Calculated properties

We ran DFT-r2SCAN on Sc2GaP (space group Cmcm) and found that its density is 4.06 g/cm³, its energy above competing phases is 8 meV/atom, its cohesive energy is 4.75 eV/atom and its states at Fermi level is 0.47 per eV per atom.
When the (112) surface of cristobalite-type BPO4 (space group I-4) is calculated with r2SCAN+rVV10, the surface energy is 1.08 J/m².
We ran DFT-r2SCAN on Mo2Be6C5 (space group R-3m) and found that its density is 5.04 g/cm³, its energy above competing phases is 3 meV/atom and its cohesive energy is 5.80 eV/atom.
We ran r2SCAN+rVV10 on MgSn2P2 (space group R-3m) and found that its volume is 22.2 Å³ per atom.
We ran r2SCAN+rVV10 on MgZrSnO4 (space group P2_1/c) and found that its net magnetic moment is 0.00 μB per atom.
We ran DFT-HSE06 on LiCdZnInTe4 (space group I-4) and found that its computed band gap is 2.05 eV.
Measurements on RuTe2 (Pa-3) find a formation enthalpy of -121.1 kJ/mol (powder, 298.15 K, Knudsen effusion mass spectrometry at 860-1030 K). Measurements on RuTe2 (Pnnm) find a volume of 22.66 Å³/atom (diffraction). We ran the learned potential PET-MAD, at its own relaxed structure and not DFT's on ruthenium ditelluride (space group R-3m) and found that its volume in a learned potential, at its own relaxed structure is 26.37 Å³ per atom, its formation energy in a learned potential, at its own relaxed structures is -0.164 eV per atom and its energy above rivals in a learned potential, at its own relaxed structures is 230 meV per atom.
When phosphorus(III) fluoride (space group P6_3) is calculated with r2SCAN+rVV10, the volume is 18.8 Å³ per atom.
When Ti4O3N2 (space group P4/nmm) is calculated with DFT-r2SCAN, the net magnetic moment is 0.00 μB per atom.
When Fe5Mo3O12 (space group R-3) is calculated with r2SCAN+U, the formation energy is -1.77 eV per atom.
When AgAu2BiO (space group P1) is calculated with r2SCAN+rVV10, the formation energy is -0.43 eV per atom.
Experiment gives As2O3 (phase not stated) a band gap of 4.0 eV (approximate value). We ran DFT-HSE06 on arsenious oxide (space group I2_13) and found that its computed band gap is 2.89 eV.
We ran DFT-r2SCAN on Ba2AgC (space group C2/m) (remark: the magnetic order is undecided) and found that its largest atomic moment is 0.04 μB, its magnetisation is 0.03 T and its size of the spin polarisation at Fermi level is 3 %.
In the lab, Ca2SnS4 (orthorhombic, Pnma) shows a density of 2.9256 g/cm³ (calculated from X-ray cell). When Ca2SnS4 (space group Fddd) is calculated with r2SCAN+rVV10, the density is 2.94 g/cm³ and the cohesive energy is 4.44 eV/atom.
When iron(III) oxyfluoride (space group Pnma) is calculated with r2SCAN+U, the formation energy is -2.10 eV per atom.
We ran a learned potential, at 300 K with vibrations, on a structure that the potential relaxed and DFT didn't on SrYMgZr2N5 (space group R3m) and found that its volume at 300 K with vibrations by a learned potential is 13.37 Å³ per atom.
When CaNiO2 (space group Fd-3m) is calculated with r2SCAN+U, the bulk modulus is 155 GPa.
We ran DFT-r2SCAN on CaFeTe2 (space group R-3m) and found that its volume is 27.4 Å³ per atom.
We ran DFT-r2SCAN on BaGa3SbO5 (space group C2) and found that its density is 5.61 g/cm³, its energy above competing phases is 58 meV/atom, its cohesive energy is 4.76 eV/atom and its states at Fermi level is 0.06 per eV per atom.
When ZrReSi (space group Pnma) is calculated with DFT-r2SCAN, the net magnetic moment is 0.00 μB per atom.
We ran PBEsol+DMFT at 600 K with a fixed double counting, paramagnetic on Mn2Al3Si2 (space group I4/mmm) (double counting: fixed, bands: pbesol, kelvin: 600) and found that its paramagnet's gap by DMFT is 0.0 eV, its mass enhancement by DMFT is 1.27, its electronic heat capacity coefficient γ by DMFT, per formula unit is 7.5 mJ/(mol K²), its lasting local moment by DMFT is 0.21 μB and its largest instantaneous local moment along one axis by DMFT is 1.80 μB.
When a BeB2O4(100) slab (space group Pna2_1) is calculated with DFT-r2SCAN, the ionization potential is 7.37 eV.
We ran DFT-r2SCAN on ScMn3Si (space group C2/m) and found that its formation energy is -0.28 eV per atom.
We ran DFT-PBEsol on a MnPd4Ag(001) slab (space group P4/mmm) and found that its surface energy is 1.46 J/m².